{"formula": "orthorhombic Al₄HfTiO₁₀", "sg": "Amm2", "xc": "revTPSS", "theoretical widest gap in the density of states around E_F [eV]": 3.276, "theoretical E_LUMO − E_HOMO [eV]": 3.276}
{"formula": "monoclinic ordered Ga₁.₅Al₀.₅O₃", "sg": "Cm", "xc": "r²SCAN", "theoretical widest gap in the density of states around E_F [eV]": 3.473, "theoretical E_LUMO − E_HOMO [eV]": 3.473, "lab value": "Ga1.5Al0.5O3 (alloy, monoclinic beta, C2/m): band gap 5.15 eV (film, XPS energy loss onset)"}
{"formula": "monoclinic In₂AlN₃", "sg": "Cm", "case": "Va_N (q = 0) (site 4 of 6), supercell size: 24 atoms", "xc": "r²SCAN+D4", "theoretical widest gap in the density of states around E_F [eV]": 1.478, "theoretical E_LUMO − E_HOMO [eV]": 0.000}
{"formula": "β-silicon nitride", "sg": "P6₃/m", "xc": "HSE06+D3(BJ)", "theoretical widest gap in the density of states around E_F [eV]": 5.745, "theoretical E_LUMO − E_HOMO [eV]": 5.745, "lab value": "Si3N4 (amorphous): band gap 5.0 eV (approximate value)"}